First-principles data

* SrMnCl4 (P2/m), spins up-up-down: r²SCAN+rVV10 maximum local spin moment 4.545 μB, energy relative to the ferromagnetically initialized state -0.279 meV per Mn atom
* Ba3NiNb2O9 (No. 164), -2.25% axial strain in the [11-20] direction: DFT (PBEsol) maximum local spin moment 1.555 μB, energy difference ΔE with respect to the unstrained lattice 4.964 meV per atom, uniaxial stress (+ tensile, − compressive) -5.215 GPa; vs measured: unstrained Ba3NiNb2O9 (P-3m1): ordered moment 1.81 μB (for Ni, 2 K, neutron powder diffraction)
* CaNi2O3 (No. 71): HSE06 hybrid DFT maximum local spin moment 1.719 μB
* RaMnSeO6 (No. 149), external pressure of 6 GPa: HSE06 hybrid DFT maximum local spin moment 2.895 μB
* Fe2BiSbO8 (No. 71): mBEEF maximum local spin moment 1.592 μB
* SnTaVS6 (No. 162): HSE06+D3(BJ) (remark: not the ground state) maximum local spin moment 1.554 μB
* U3ReO12 (No. 229), +2.25% biaxial strain parallel to (110): LDA+U maximum local spin moment 0.803 μB
* pyrochlore Y2Mo2O7, +2% biaxial strain parallel to (001): HSE06 hybrid DFT maximum local spin moment 1.802 μB
* SrFeSb2O6 (R3), on the lattice of CaFeSb2O6: LDA+U maximum local spin moment 3.594 μB
* MgRh6Ni (C2/m): LDA (VWN) maximum local spin moment 0.000 μB
* Mn3N (No. 182): HSE06 hybrid DFT maximum local spin moment 3.090 μB
* PbCa2CuSi2O8 (No. 164), at the lattice parameters of BaCa2CuSi2O8: HSE06 hybrid DFT maximum local spin moment 0.824 μB
* NaSr2Fe2N3 (No. 15), -4.5% axial strain in the [100] direction: DFT (PBEsol) maximum local spin moment 1.861 μB, energy difference ΔE with respect to the unstrained lattice 5.554 meV per atom, uniaxial stress (+ tensile, − compressive) -2.414 GPa
* Na2MnSnSe4 (No. 82), -1.2% axial strain in the [001] direction: DFT (PBEsol) maximum local spin moment 4.106 μB, energy difference ΔE with respect to the unstrained lattice 0.067 meV per atom, uniaxial stress (+ tensile, − compressive) -0.042 GPa
* CrGaB2O6 (R-3), +1.5% uniaxial strain along [0001]: AK13 maximum local spin moment 2.961 μB
* Co4NiVS8 (R3m), +2% biaxial strain in the (0001) plane: r²SCAN+rVV10 maximum local spin moment 2.188 μB
* CrPtF6 (No. 2), alternating spin-up and spin-down (010) planes: DFT (PBEsol) maximum local spin moment 2.240 μB, total energy with respect to the ferromagnetically initialized calculation 16.80 meV per Cr atom
* CuSiO3 (No. 51), -1.6% biaxial strain parallel to (001): rev-vdW-DF2 (remark: not the ground state) maximum local spin moment 0.632 μB, energy difference ΔE with respect to the unstrained lattice 3.392 meV per atom, mean in-plane stress (negative in compression) -2.785 GPa
* Mn2Cl2BrI (Cm), spins parallel: optB86b-vdW+U maximum local spin moment 4.624 μB
* C10H12Br2CuN4O2 (No. 2), external pressure of 1 GPa: rVV10 maximum local spin moment 0.483 μB
* MnS (No. 186), at the lattice parameters of MgS: SCAN maximum local spin moment 4.481 μB; vs measured: unstrained MnS (wurtzite, P63mc): ordered moment 5 μB (for Mn)
* TiHf2VO8 (No. 21): HSE06 hybrid DFT maximum local spin moment 0.875 μB
* FePd2Cu (No. 139), ↑↑ spin arrangement: rMGGAC maximum local spin moment 3.472 μB
* BaMnOsO6 (No. 149), -4.5% biaxial strain parallel to (0001): SCAN maximum local spin moment 2.700 μB